First-principles data

With r2SCANh, we obtain for Ag16 C1 Cd8 S32 Si7 in No. 8 a formation energy per atom of -0.54 eV/atom.

Calculations on Ba3 Ir2 O9 in No. 166 with r2SCAN meta-GGA yield a net magnetic moment μ of 0.00 μB/atom.

Calculations on Al4 Ba1 Ni1 in No. 51 with r2SCAN meta-GGA yield a calculated density of 4.05 g/cm3, a signed distance to the hull of all other phases (positive above) of 24 meV/atom, a cohesive energy per atom of 3.92 eV/atom and a total density of states (TDOS) at E_F of 0.30 per eV per atom.

With r2SCAN+U, we obtain for ScGa3O6 in R3 a computed smallest direct gap of 4.28 eV.

With r2SCANh, we obtain for As32 Be7 Cd8 Si16 Zn1 in No. 82 a computed bandgap energy of 1.92 eV.

With r2SCAN+rVV10, we obtain for Ag1 K1 P1 S3 in No. 12 an elongation ratio of the Wulff shape of 2.45, an equilibrium morphology flatness of 1, a dominant facet family's share of the equilibrium crystal shape (ECS) area of 51 %, a weighted surface energy of the Wulff shape of 0.32 J/m², a 5 nm particle formation energy of -0.623 eV/atom and an equilibrium morphology sphericity of 0.83.

With r2SCAN+rVV10, we obtain for Pd1 Ti3 Zn2 in No. 123 a calculated density of 6.91 g/cm3, a signed distance to the hull of all other phases (positive above) of 34 meV/atom, a cohesive energy per atom of 4.10 eV/atom and a total density of states (TDOS) at E_F of 0.69 per eV per atom.

When CaBi2Ta2O9 (Cmc21) is measured, the volume is 13.21 Å³/atom (diffraction). With r2SCAN meta-GGA, we obtain for CaBi2Ta2O9 in Cmc21 a cell volume per atom of 13.4 A^3/atom.

Calculations on Ag2 Co1 Cu1 O4 in No. 10 with PBE0 yield a computed smallest direct gap of 2.36 eV, a calculated density of 7.40 g/cm3 and a signed distance to the hull of all other phases (positive above) of 55 meV/atom.

With DFT (PBEsol), we obtain for NbCoAs in Pnma a net magnetic moment μ of 0.00 μB/atom.

Calculations on Al32 B1 in No. 221 (no spin) with r2SCAN meta-GGA yield a cell volume per atom of 15.8 A^3/atom.

With r2SCAN meta-GGA, we obtain for Sc2MoO6 in P321 a cell volume per atom of 11.6 A^3/atom.